DFT results

With HSE06, we obtain for the (110) face of RhCo (I41/amd) (7.7 Å thick layer) a magnetic moment of 1.66 μ_B/atom.
Calculations on Sn at the In position (14-fold site) in Ca4MgIn3 (R-3m) (sublattice concentration 1/12) with rMS-RPBEl yield an electronic DOS in a window of about ±0.4 eV centered on the Fermi energy of 0.458 states/eV per atom.
Calculations on Hg at the Al position in TiNbMoAl (P4mm) (sublattice concentration 1/8) with HSE06 yield an electronic DOS in a window of about ±0.4 eV centered on the Fermi energy of 0.411 states/eV per atom.
Calculations on Cd substituting for Ag in CrAg3Se4 (P-43m) (8.33% Cd) with HISS yield a total magnetization of the cell of 5.014 Bohr magnetons and a largest local magnetic moment (spin contribution) of 2.861 Bohr magnetons.
With PET-MAD-S 1.6 (machine-learned potential), we obtain for a neutral vacancy on the Au sublattice (site 2 of 3) in Zr4Au3In (P4/mmm) (relative to the pure elements, supercell of 32 atoms) an E_f of 2.59 eV.
With HISS, we obtain for Ce at the Th position in ThNF (R-3m) (sublattice concentration 1/8) a calculated largest spacing between adjacent energy levels near the Fermi level of 2.898 eV and a calculated highest occupied to lowest unoccupied eigenvalue gap of 2.898 eV. In experiments on undoped ThNF (R-3m), the band gap is 3.0 eV (approximate experimental value).
Calculations on Ba2PdSn6 (P-3m1) with r2SCAN yield a volume of 29.2 Å³/atom.
With r²SCAN+SOC, we obtain for a neutral Sc antisite on the In site in Sc2Au3In (P-3m1) (36 atoms per supercell) an electronic DOS in a window of about ±0.4 eV centered on the Fermi energy of 0.496 states/eV per atom.
Calculations on Ba at the Sr position in SrPt3P (C2/m) (sublattice concentration 1/6) with HSE06 (remark: doubtful: the cells may differ in a second way, such as a distortion that only some of them made, so their differences needn't come from the stated change) yield an electronic DOS in a window of about ±0.4 eV centered on the Fermi energy of 0.237 states/eV per atom.
Calculations on Co at the Sn position in 1T-SnS2 (sublattice concentration 1/9) with r²SCAN+rVV10 yield an energy of substitution of 1.29 eV.
With r²SCAN+D3(BJ), we obtain for the (10-10) face of Rb2AuCl (R-3m) (8.1 Å thick layer) a conduction band minimum below the vacuum level of 2.01 eV.
With HSEsol, we obtain for Si substituting for Ga (next to 1 P and 3 Sb) in InGa4P2Sb3 (Cm) (1 in 12) an electronic DOS in a window of about ±0.4 eV centered on the Fermi energy of 0.166 states/eV per atom.
Calculations on a 2D sheet of MgVI4 (P2/m) (1 layer thick) with HSE06+D3 yield a conduction band minimum below the vacuum level of 2.76 eV.
Calculations on the (11-20) face of ZnWN2 (P63/mmc) (4.3 Å thick layer) with mBEEF yield an IP of 4.19 eV.
Calculations on a neutral Ag interstitial in Mg4Pt2Ag (R-3m) (28-atom cell, from the pure elements) with HSE06 (remark: doubtful: it includes the strain energy of another functional's geometry) yield an E_f of -0.07 eV.
With r²SCAN+D3(BJ), we obtain for a neutral Ba vacancy (7-fold site) in Ba2CdBi2 (Cmc21) (30-atom cell, from the pure elements) an E_f of 4.14 eV.
With r²SCAN+D3(BJ), we obtain for a neutral vacancy on the Te sublattice in Hf3S2SeTe3 (P31m) (relative to the pure elements, supercell of 27 atoms) an E_f of 3.02 eV.
With r²SCAN+SOC, we obtain for a neutral vacancy on the Sr sublattice (next to 5 Ga and 3 Ir) in Sr2IrGa2 (C2/m) (30 atoms per supercell) an electronic DOS in a window of about ±0.4 eV centered on the Fermi energy of 0.635 states/eV per atom.
With PBEsol, we obtain for a neutral vacancy on the C sublattice (next to 1 Cr, 1 Ta and 4 Zr) in CrZr2TaC4 (Cmmm) (32 atoms per supercell) an electronic DOS in a window of about ±0.4 eV centered on the Fermi energy of 0.367 states/eV per atom, a spin polarisation in the vicinity of the Fermi level of 26.13 %, a total magnetization of the cell of 7.129 Bohr magnetons and a largest local magnetic moment (spin contribution) of 1.803 Bohr magnetons.
Calculations on ScSbO4 (P21/c) with PBEsol yield a CBM effective mass of 0.46 mₑ.
Calculations on Sb at the Se position (site 4 of 5) in Zr2Pt3Se10 (P-3m1) (sublattice concentration 1/30) with TM yield an electronic DOS in a window of about ±0.4 eV centered on the Fermi energy of 0.202 states/eV per atom.
Calculations on a neutral vacancy on the Si sublattice (site 3 of 3) in Si3CSn2 (Cm) (36 atoms per supercell) with MS-B86bl yield an electronic DOS in a window of about ±0.4 eV centered on the Fermi energy of 0.195 states/eV per atom.
With r²SCAN+rVV10, we obtain for the (10-10) face of CdCo2F6 (P-31m) (13.4 Å thick layer) (remark: doubtful: it includes the strain energy of another functional's geometry) a surface energy σ of 1.00 J/m².
Calculations on Ga substituting for B (site 1 of 3) in NbVMo2B4 (Amm2) (1 in 12) with r²SCAN+SOC (remark: doubtful: it includes the strain energy of another functional's geometry) yield an energy of substitution of 2.94 eV.
With HSE06, we obtain for a slab cut parallel to the (001) plane of WPd4 (film thickness ~8 Å) a vacuum work function of 4.83 eV.
With PBEsol, we obtain for a neutral vacancy on the Pd sublattice (8-fold site) in ordered Mg0.5Zn0.5TiPd2 (R-3m) (relative to the pure elements, supercell of 32 atoms) an E_f of 1.86 eV.
Calculations on the (11-20) face of InSnBr3 (R3c) (8.0 Å thick layer) with HSE06 yield a calculated E_g^dir of 2.974 eV.
Calculations on LaMnFeSi2 (I-4m2) with HSEsol yield a calculated energy band gap of 0.00 eV.
With vdW-DF3-opt2, we obtain for the (001) surface of Sr2CuGe2 (C2/m) (9.9 Å film) an electronic DOS in a window of about ±0.2 eV centered on the Fermi energy of 0.873 states/eV per atom.
Calculations on Cu at the Fe position (site 1 of 3) in FeGa (R-3m) (sublattice concentration 1/13) with r2SCAN yield an energy of substitution of 0.68 eV.
With LDA, we obtain for a neutral Al antisite on the Ga site in ordered Ga0.5Al1.5NAs (Pm) (relative to the pure elements, supercell of 32 atoms) (remark: doubtful: it includes the strain energy of another functional's geometry) an E_f of -1.02 eV.
Calculations on Zn at the Mo position in 2H-MoS2 (sublattice concentration 1/18) with B3LYP (remark: doubtful: the moment doesn't fit the electron count, so bands are partly filled on this k-mesh) yield a calculated largest spacing between adjacent energy levels near the Fermi level of 0.406 eV, a calculated highest occupied to lowest unoccupied eigenvalue gap of 0.000 eV, a total magnetization of the cell of 1 Bohr magnetons and a largest local magnetic moment (spin contribution) of 0.130 Bohr magnetons.